With optB88-vdW, we obtain for orthorhombic CaBa3Te4 in Cmmm a bulk modulus B0 of 32 GPa.
Calculations on rhombohedral AuLiH2 in R-3m (ε_[11-20] = -1%, uniaxial) with PBEsol (remark: without LO-TO splitting) yield a highest Γ-point phonon frequency of 2003 1/cm.
Calculations on Cd3Al2GaSb3Te3 in Cm with PBEsol yield a longitudinal wave velocity of the polycrystalline aggregate of 3.742 km s⁻¹, an aggregate shear-wave velocity VS of 1.989 km s⁻¹ and a Debye temperature from elastic constants of 209.9 K.
With PBEsol, we obtain for tetragonal Sn3In in I4/mmm a c-axis resistivity scaling figure of merit (ρ0λ) of 6.531 10⁻¹⁶ Ω m².
Calculations on Zr2PbGeS6Se2 in Cm with rVV10 (remark: without LO-TO splitting) yield a highest Γ-point phonon frequency of 493 1/cm.
Calculations on tetragonal B2NP in P-4m2 (ε_[001] = +2%, uniaxial) with r²SCAN+D4 yield an E_strained − E_unstrained of 5.041 meV per atom and a σ_uniaxial (tensile > 0) of 9.657 GPa.
Calculations on trigonal Pb2GeSn in P3m1 with PBEsol yield an average volume per atom of 34.7 Å^3/atom.
With BEEF-vdW, we obtain for orthorhombic SnIn3Rh2 in Fmm2 a formation enthalpy of -0.33 eV per atom.
With LDA, we obtain for orthorhombic Cu5Mn in Cmmm a magnetic moment of 0.63 Bohr magnetons per atom.
With HSE06, we obtain for tetragonal ZnNbTiHf in P4mm a calculated bandgap energy of 0.00 eV.
Calculations on cubic MoMgSrCdO6 in F-43m with HSE06 yield a calculated bandgap energy of 1.87 eV.
Experiment gives unstrained BeO (P63mc) a thermal conductivity of 272 W/(m K) (300 K, 99.5% BeO) and a thermal conductivity of 370 W/(m K) (300 K). Experiment gives unstrained BeO (bromellite, P63mc) a thermal conductivity of 370 W/(m K) (in the basal plane). With PET-OMat-S (machine-learned potential), we obtain for zincblende beryllium monoxide (+1.5% (001) biaxial strain) a lattice thermal conductivity (κxx + κyy + κzz)/3 at 300 K of 325.6 W m⁻¹ K⁻¹, an in-plane (⊥ c) lattice thermal conductivity at 300 K of 327.4 W m⁻¹ K⁻¹, a c-axis phonon thermal conductivity κph at T = 300 K of 322.0 W m⁻¹ K⁻¹ and a directionally averaged lattice thermal conductivity at 300 K without isotope scattering of 333.5 W m⁻¹ K⁻¹.
Calculations on tetragonal BiIn4Sb2Se in I-42m with SevenNet-0 (machine-learned potential) yield a c44 of 8.61 GPa, a maximum phonon frequency at Γ (simulation cell) of 147.1 1/cm, a mixing enthalpy with respect to I-42m In4Sb3Se and I-42m In4Bi3Se of 3.274 meV per atom, a VRH Poisson's ratio of 0.382, a longitudinal wave velocity of the polycrystalline aggregate of 2.825 km s⁻¹ and an aggregate shear-wave velocity VS of 1.236 km s⁻¹.
Calculations on tetragonal HfGeAs in P4/nmm with r²SCAN yield a c-axis resistivity scaling figure of merit (ρ0λ) of 46.92 10⁻¹⁶ Ω m².
Calculations on tetragonal CdCs3H5 in I4/mcm with r²SCAN yield an ε(0) of 8.4.
Calculations on trigonal MoV5 in P-3m1 (+1.2% (0001) biaxial strain) with r²SCAN yield a min. optical phonon freq. at Γ (imag. as negative) of 174.3 1/cm.
Calculations on rhombohedral InCsCl2 in R-3m with HSE06 yield a calculated smallest direct gap of 4.017 eV.
In experiments on NaYS2 (R-3m), the band gap is 4.01 eV (doped, band edge in photoluminescence excitation). With mBEEF, we obtain for rhombohedral sodium yttrium sulfide (NaYS2) in R-3m a calculated bandgap energy of 3.05 eV.
Calculations on monoclinic HfZrSe4 in P2/m with HSE06 yield a calculated bandgap energy of 1.03 eV.
With r²SCAN+SOC, we obtain for rhombohedral CuPdSr2 in R3m a calculated bandgap energy of 0.00 eV.
In experiments on unstrained As2S3 (phase not stated), the smallest direct gap is 2.9 eV (single crystal, optical absorption and reflectivity). Calculations on orthorhombic arsenious sulfide (As2S3) in Pnma (same cell size and shape as Sb2S3) with HSE06+D3(BJ) yield a calculated smallest direct gap of 1.404 eV.
Calculations on Nb4CN in P-3m1 with BEEF-vdW yield a density of states N(E) averaged over approximately EF ± 0.2 eV of 0.425 states/eV per atom.
Calculations on monoclinic PtVGe in P2_1/m (+4.5% biaxial strain in (100), no Poisson relaxation) with PET-OMat-S (machine-learned potential) yield an E_strained − E_unstrained of 62.40 meV per atom and an avg. in-plane stress (+ = tension) of 13.16 GPa.
With PET-OMat-S (machine-learned potential), we obtain for LaZn3Al in I4mm (remark: without LO-TO splitting) a highest Γ-point phonon frequency of 287 1/cm.